DFT results

When LaAlTa2O8 in I-4 is calculated with mBEEF, the electron effective mass m* is 1.57 m0.
When YMn3Ga9 in C2/m is calculated with r2SCAN meta-GGA, the magnetic moment per atom is 0.66 μB/atom.
We ran PET-OMat-S (machine-learned potential) on GdAu2Si2 in P4/nmm and found that its ΔHf is -0.57 eV atom⁻¹.
When SiO2 in I41/amd (+0.5% uniaxial strain along [100]) is calculated with HSE06 hybrid DFT, the calculated minimum direct band gap is 7.466 eV. As measured, unstrained SiO2 (P42/mnm) has an optical gap of 8.75 eV (single crystal, 290 K, optical absorption threshold).